DFT results

lithium gallium aluminum oxide (Li3Ga2AlO6) in C2/m | HSE06@PBE | theoretical smallest valence-to-conduction band gap at the same k-point: 6.475 eV
tin monoxide in Pmn2_1, two-dimensional structure, 3 layers | r2SCAN+D3(BJ) | E_vac − E_CBM: 3.17 eV; vs measured: SnO (P4/nmm): electron affinity 3.8 eV (printed film about 4 nm thick, UPS)
rubidium silver indium bromide (RbAgIn2Br8) in P-1 | PET-OMat-S+D3(BJ) (machine-learned potential) | formation energy per atom: -1.13 eV/atom
SnGe in F-43m, (110) surface, 11.0 Å film, hydrogen-capped | GGA-PBE | theoretical bandgap energy: 0.33 eV
TiN in I4/mmm, Cl substituting for N, under -1% of biaxial strain in the (001) plane, 1 in 16 | GGA-PBEsol | ΔE_sub: 4.59 eV
α-NiS in P63/mmc, (10-10) surface, 6.0 Å film | GGA-PBE | workfunction: 5.38 eV
ordered InSe0.75S0.25 in P3m1, substitutional Zn impurity at the In site (ZnIn) (site 3 of 4), 1 in 16 | PBE+D3(BJ) (remark: doubtful) | ΔE_sub: 0.50 eV
HfSiS in P4/nmm | GGA-PBEsol | formation energy per atom: -1.27 eV/atom
Ag4AuCuSn6 intermetallic in R-3 | r²SCAN (remark: doubtful: the cell and its end members may not have kept one structure) | excess enthalpy over a mechanical mixture of R-3 Au5CuSn6 and R-3 Ag5CuSn6: 4.021 meV atom⁻¹
CdZn5 in P-6m2 | r²SCAN | DOS within ~0.4 eV of EF: 0.252 states/eV per atom
strontium aluminum silicide (SrAl2Si2), (11-20)-oriented film, about 8 Å thick (on the ordered crystal's own axes), with Ca for the outermost Sr | HSE03 | theoretical bandgap energy: 0.82 eV
HgCd4SSe4 (11-20) in R3m, 4.3 Å film | GGA-PBEsol | theoretical bandgap energy: 1.73 eV
zirconium tantalum carbide (ZrTa4C5) in Immm | GGA-PBE | unit-cell parameter a: 3.197 Å | unit cell dimension b: 4.508 Å | length of lattice vector c: 15.99 Å | volumetric mass density: 12.61 g/cm^3 | average nearest-neighbor distance ⟨dNN⟩: 2.243 Å | minimum atomic pair distance r_min: 2.234 Å
AgInNa2H4O4 in I-42m | MACE-MPA-0 (machine-learned potential) (remark: doubtful: it relaxed to a cell whose proportions differ from the given one's by over 8%) | maximum zone-centre phonon frequency ω_max of the modelled cell: 3575 1/cm | excess enthalpy over a mechanical mixture of C2 NaInH2O2 and C2 NaAgH2O2: 5.022 meV atom⁻¹
CuPt-ordered In0.5Ga0.5As, substitutional Si impurity at the Ga site (SiGa), 1 in 7 | GGA-PBEsol | ΔE_sub: 1.22 eV
copper silver chloride (CuAg3Cl4) in P-43m | GGA-PBE | formation energy per atom: -0.45 eV/atom
GaAlN2 in R-3m, (11-20) surface, 8.8 Å film | GGA-PBEsol | E_vac − E_CBM: 4.27 eV
ThCl4 in I41/amd, neutral Cl vacancy, 30-atom cell, Cl-rich | GGA-PBEsol | E_form: 3.60 eV
tetragonal hafnium oxide (100), 8.8 Å film | PBE0@PBE | ionization potential (IP): 6.59 eV
PdPtGeSi (010) in Pmc2_1, 18.3 Å film | r²SCAN | workfunction: 4.22 eV
GeO2, (001) film, about 7 Å thick, with Si for the outermost Ge | SCAN | E_vac − E_CBM: 7.00 eV
Pt3CuAl4 intermetallic in R3 | GGA-PBE (remark: doubtful) | DOS within ~0.4 eV of EF: 0.220 states/eV per atom
NiCuAl2 intermetallic in Cm, (010) surface, 7.3 Å film | BLYP (remark: doubtful: it includes the strain energy of another functional's geometry) | γ_surf: 1.22 J m⁻²
Ta3Ge5Si in C2 | GGA-PBEsol | cell volume per atom: 15.6 Å³ per atom
barium chromium arsenide (BaCr2As2) in I4/mmm, (101) surface, 3.9 Å film | GGA-PBE (remark: not the ground state) | maximum site-projected spin moment: 3.561 Bohr magnetons
niobium iron antimonide half-Heusler, neutral vacancy on the Fe sublattice (VFe), 24-atom cell, from the pure elements | r²SCAN | E_form: 2.51 eV
TaWS3Se, Br substituting for Se in a sheet, 25% Br | LDA | DOS within ~0.4 eV of EF: 0.388 states/eV per atom
ordered AlP0.125As0.875 in Cm | MACE-MPA-0 (machine-learned potential) | formation energy per atom: -0.50 eV/atom
MoTiSrBa2O8 in R3m | HSE (remark: doubtful: it includes the strain energy of another functional's geometry) | excess enthalpy over a mechanical mixture of R3m Ba3TiMoO8 and R3m Sr3TiMoO8: 11.24 meV atom⁻¹
GeCrTe3 in R-3 | WC | maximum site-projected spin moment: 3.148 Bohr magnetons; vs measured: ordered moment 3 μB (layered van der Waals crystal, ferromagnetic, single crystal, for Cr, 10 K, magnetization)
Zn2SiO4 in I-42d, neutral Zn vacancy, 28-atom cell | AM05 | M_tot per cell: 2 Bohr magnetons | maximum site-projected spin moment: 0.244 Bohr magnetons
ordered In0.25Al0.75As (010) in Cm, 8.2 Å film | GGA-PBEsol | E_vac − E_CBM: 4.21 eV